Cu3Au-type TiPt3; LDA; electronic density of states near the Fermi level (within about 0.4 eV): 0.776 states/eV per atom
InAlTe2 (C2/m, #12); PBEsol; electronic density of states near the Fermi level (within about 0.4 eV): 0.312 states/eV per atom; highest Γ-point phonon frequency of the simulation cell: 253.8 1/cm
Hf3Zr5S4 (Cm, #8); r2SCAN+SOC; electronic density of states near the Fermi level (within about 0.4 eV): 0.355 states/eV per atom
Ag2SeS (Cm, #8); HISS (remark: doubtful: it relaxed to a cell whose proportions differ from the given one's by over 8%); electronic density of states near the Fermi level (within about 0.4 eV): 0.125 states/eV per atom; highest Γ-point phonon frequency of the simulation cell: 310.7 1/cm
Sr3Ca3Pt3Ag2Au (C2, #5); r2SCAN+SOC; electronic density of states near the Fermi level (within about 0.4 eV): 0.398 states/eV per atom
HfTi5Mo2Ga4 (C2/m, #12), +1.6% isotropic strain within the (001) plane; OFR2; electronic density of states near the Fermi level (within about 0.4 eV): 0.598 states/eV per atom
TiSi5Mo2Ru4 (I4/mmm); r²SCAN; electronic density of states near the Fermi level (within about 0.4 eV): 0.480 states/eV per atom
HfTi2C3 (P3m1); PBEsol; electronic density of states near the Fermi level (within about 0.4 eV): 0.128 states/eV per atom; shear modulus (VRH average): 75.98 GPa; VRH Young's modulus: 202.2 GPa; elastic tensor component C11: 258.4 GPa; elastic tensor component C12: 208.1 GPa; elastic tensor component C13: 93.96 GPa
PbSi7C2Ge6 (Imm2, #44), +0.8% uniaxial strain parallel to [001]; PBEsol; electronic density of states near the Fermi level (within about 0.4 eV): 0.242 states/eV per atom; strain-induced change in total energy: 0.311 meV atom⁻¹; longitudinal stress in uniaxial tension (+) or compression (−): 0.669 GPa
Sr4Pt (P2/m, #10); r2SCAN+SOC; electronic density of states near the Fermi level (within about 0.4 eV): 0.761 states/eV per atom
VAu4 (C2/m); BEEF-vdW; electronic density of states near the Fermi level (within about 0.4 eV): 0.741 states/eV per atom; largest on-site spin moment: 2.374 μ_B; vs measured: VAu4 (I4/m): ordered moment 1 μB (for V, pulsed-field magnetization)
Y2AgF8 (C2/m); r²SCAN; electronic density of states near the Fermi level (within about 0.4 eV): 0.230 states/eV per atom